Calculated properties

With PET-MAD-S 1.6 (machine-learned potential), we obtain for TaGeC2 in No. 186 (on the lattice of TaSiC2) (remark: without LO-TO splitting) a maximum zone-center phonon frequency (no LO-TO splitting) of 787 cm^-1.

Calculations on rock salt caesium fluoride (+1% biaxial strain in the (001) plane) with MACE-MPA-0 (machine-learned potential) (remark: without LO-TO splitting) yield a maximum zone-center phonon frequency (no LO-TO splitting) of 112 cm^-1. Experiment gives CsF (Fm-3m) a highest zone-centre phonon of 127 cm⁻¹ (film, far-infrared transmission).

Calculations on ordered Ge0.5Si0.5O2 in No. 65 (on the lattice of HfSiO4) with DFT (PBE) (remark: without LO-TO splitting) yield a maximum zone-center phonon frequency (no LO-TO splitting) of 682 cm^-1.

With PET-MAD-S 1.6 (machine-learned potential), we obtain for LiAg2Ga in No. 225 (remark: without LO-TO splitting) a maximum zone-center phonon frequency (no LO-TO splitting) of 340 cm^-1.

Calculations on Pb2MgS2Se in No. 164 (+3% biaxial strain in the (0001) plane) with rev-vdW-DF2 (remark: doubtful; without LO-TO splitting) yield a maximum zone-center phonon frequency (no LO-TO splitting) of 308 cm^-1.

With optB88-vdW, we obtain for WReSe4 in P-6m2 (remark: without LO-TO splitting) a maximum zone-center phonon frequency (no LO-TO splitting) of 287 cm^-1.

Calculations on MgTaNbO6 in No. 102 with MACE-MPA-0+D3(BJ) (machine-learned potential) (remark: without LO-TO splitting) yield a maximum zone-center phonon frequency (no LO-TO splitting) of 861 cm^-1.

With PET-OMat-S (machine-learned potential), we obtain for ReMoO6 in No. 191 (remark: without LO-TO splitting) a maximum zone-center phonon frequency (no LO-TO splitting) of 894 cm^-1.

With SevenNet-0 (machine-learned potential), we obtain for Mn5PtNi4 in No. 123 (remark: without LO-TO splitting) a maximum zone-center phonon frequency (no LO-TO splitting) of 233 cm^-1.

Calculations on a sheet of HfSSe with DFT (PBE) (remark: without LO-TO splitting) yield a maximum zone-center phonon frequency (no LO-TO splitting) of 302 cm^-1.

With GFN1-xTB (tight binding), we obtain for rock-salt TiN in Fm-3m (at 12 GPa) (remark: without LO-TO splitting) a maximum zone-center phonon frequency (no LO-TO splitting) of 327 cm^-1.

With MACE-MPA-0 (machine-learned potential), we obtain for a sheet of GeSb2Te4 (remark: without LO-TO splitting) a maximum zone-center phonon frequency (no LO-TO splitting) of 182 cm^-1.

Calculations on Zn3SeTe2 in No. 156 with PET-OMat-S (machine-learned potential) (remark: without LO-TO splitting) yield a maximum zone-center phonon frequency (no LO-TO splitting) of 205 cm^-1.

With DFT (PBEsol), we obtain for hcp aluminium (remark: without LO-TO splitting) a maximum zone-center phonon frequency (no LO-TO splitting) of 319 cm^-1.

With Stillinger-Weber (force field), we obtain for ordered HgS0.25Se0.5Te0.25 in No. 156 (remark: without LO-TO splitting) a maximum zone-center phonon frequency (no LO-TO splitting) of 330 cm^-1.

With PBE+D3, we obtain for ordered GaP0.5As0.5 in No. 156 (+2.4% biaxial strain in the (0001) plane) (remark: without LO-TO splitting) a maximum zone-center phonon frequency (no LO-TO splitting) of 345 cm^-1.